SnZnAs₂ (I4̄2d), on the lattice of ZnSnP2 | HSE | theoretical direct band gap 1.291 eV [measured: unstrained SnZnAs2 (I-42d): band gap = 0.7 eV (polycrystal, thermal gap from Arrhenius slope of high-temperature conductivity)]